DFT results

Sb₂As₂OSe₂S₃ (space group P2₁) by r2SCAN+D4 => E_f -0.4 eV per atom
NaPtGa₂ (space group Pnma), (001)-oriented surface by r2SCAN+rVV10 => γ_surf 0.9 J/m^2
BaPtSi (space group P2₁3) by r2SCAN, for its lowest face => surface energy 0.91 J/m^2, Φ 2.08 eV
GaAlS₃ (space group P31c) by r2SCAN+rVV10 => E_f -1.0 eV per atom
Cu₆Ge₅O₁₄(BO₃)F (space group P1) by r2SCAN+U => shear modulus 23 GPa, elastic modulus (E) 61 GPa
Zn₂GaO₂(BO₃) (space group Pbam) by DFT-HSE06 => cell volume per atom 10 Å³/atom
YAl₃Te₆ (space group P3̄1c) by r2SCAN+rVV10 => cell volume per atom 42 Å³/atom
Cu₁₀Al₆TiTe₁₆ (space group I4̄3m) by r2SCAN+rVV10, with faces that a learned potential relaxed and DFT didn't => E_form of a 5 nm particle from MLFF-relaxed slabs not re-relaxed in DFT -0.267 eV per atom
Ga₂GeTe₄ (space group R3̄m) by r2SCAN+rVV10 => cell volume per atom 31 Å³/atom
Ba₂LuSi₂O₆F₃ (space group P4/mmm) by DFT-r2SCAN => cell volume per atom 18 Å³/atom
SrRu₃O₆ (space group C2/m), (001)-oriented surface by DFT-r2SCAN => work function 1.2 eV
Hf₈Si₈PSe₃S₄ (space group P4mm) by DFT-r2SCAN => cell volume per atom 17 Å³/atom
Tl₂S (dithallium sulfide) (space group P6₃/mmc) by DFT-r2SCAN => net magnetization 0.0 μB/atom
rhombohedral KNbO3 (space group R3m) by DFT-HSE06 => cell volume per atom 13 Å³/atom; vs experiment: KNbO3 (P4mm): volume = 12.98 Å³/atom (diffraction)
Rb2PtGe2 (space group P-1) by r2SCAN+rVV10 => E_f -0.3 eV per atom
BiInS3 (space group P21/m) by r2SCAN+rVV10 => calculated electronic band gap 1.6 eV; vs experiment: BiInS3 (Pnma): band gap = 1.3 eV (film, 500 nm, optical absorption)
CdSb₂O₆ (space group P4₂/mnm), (100)-oriented surface by DFT-r2SCAN => γ_surf 1.1 J/m^2
GeSi₇ (space group R3̄m), (011̄2)-oriented surface by DFT-r2SCAN => γ_surf 1.4 J/m^2
MgGeO3 (space group C2/m) by DFT-r2SCAN => calculated electronic band gap 3.6 eV; vs experiment: MgGeO3 (Pbca): optical gap = 5.68 eV (polycrystal, 295 K, diffuse reflectance)
Ta₃Cr₃N (space group Fd3̄m), (110)-oriented surface by DFT-r2SCAN => γ_surf 2.8 J/m^2
NbVO₅ (space group Pnma) by r2SCAN+rVV10 => E_f -2.7 eV per atom
Cs₆MgGe₈ (space group Pa3̄) by DFT-HSE06 => calculated smallest direct band-gap energy Eg,dir 2.17 eV, calculated Eg (with SOC) 2.06 eV
Ga₂S₃ (digallium trisulfide) (space group P3̄m1) by DFT-r2SCAN => ε_elec from r2SCAN 6.16; vs experiment: Ga2S3 (γ, F-43m): electronic permittivity = 5.8 (298 K, infrared reflectivity)
δ-strontium metasilicate by an estimate of Ce³⁺'s light (PBEsol ΔSCF and a learned potential's force constants) => estimated Ce³⁺ Stokes shift 0.20 eV, estimated spectral width of each of the two luminescence bands of trivalent cerium at 300 K 182 meV